First-principles data

compound & symmetry & case & theory & remark & highest phonon wavenumber at q = 0 (without LO–TO splitting) [cm⁻¹] & lab value \\
\hline
Ge3Sn6C & R3m & at 3 GPa & r²SCAN & without LO-TO splitting & 551 & - \\
RuCuGaAl & F$\bar{4}$3m & - & HSE06 & without LO-TO splitting & 289 & - \\
triclinic CaGe$_{2}$O$_{5}$ & - & +2% biaxial strain in the (100) plane & HSE06 & without LO-TO splitting & 857 & - \\
B$_{3}$PAsSb & P3m1 & - & N12 & without LO-TO splitting & 774 & - \\
Zn$_{3}$WN$_{4}$ & I$\bar{4}$2m & - & LDA & without LO-TO splitting & 897 & - \\
Mo$_{3}$Co & Pm$\bar{3}$n & on the lattice of Mo3Al & MACE-MPA-0 (machine-learned potential) & without LO-TO splitting & 204 & - \\
hexagonal Mn$_{3}$Ge & P6$_{3}$/mmc & +2.4% biaxial strain in the (11-20) plane & PBEsol & without LO-TO splitting & 312 & - \\
InAl3AsSb3 & Cm & +1% biaxial strain in the (001) plane & HSE06 & without LO-TO splitting & 341 & - \\
MgO & P3m1 & - & PBEsol & without LO-TO splitting & 660 & MgO (rocksalt, Fm-3m): highest zone-centre phonon 396.5 cm⁻¹ (single crystal, 295 K, infrared reflectance) \\
LiReCl$_{6}$ & C2/m & - & rVV10 & without LO-TO splitting & 359 & - \\
foordite (tin niobate) & - & -1.2% uniaxial strain along [100] & PBEsol & without LO-TO splitting & 878 & - \\
Ga2PAs & P3m1 & +1.12% shear strain between [11-20] and [1-100] & r²SCAN & without LO-TO splitting & 380 & - \\
V2GaC & R3m & - & MACE-MPA-0 (machine-learned potential) & without LO-TO splitting & 524 & - \\
La$_{2}$SrIn & P4/mmm & - & PBEsol & without LO-TO splitting & 114 & - \\
Cd$_{4}$SSe$_{2}$Te & R3m & on the lattice of Hg4SSe2Te & PET-OMat-S (machine-learned potential) & without LO-TO splitting & 243 & - \\
In2Al2NP3 & Pmm2 & +3% uniaxial strain along [010] & HSE06 & without LO-TO splitting & 635 & - \\